Calculated properties

At the HSE06 level, chalcopyrite ZnSnP2 (I-42d) shows a theoretical direct gap E_g^dir of 1.73 eV and a theoretical E_gap with SO coupling of 1.70 eV. Experiment gives ZnSnP2 (I-42d) a band gap of 1.45 eV (298 K) and a band gap of 1.68 eV.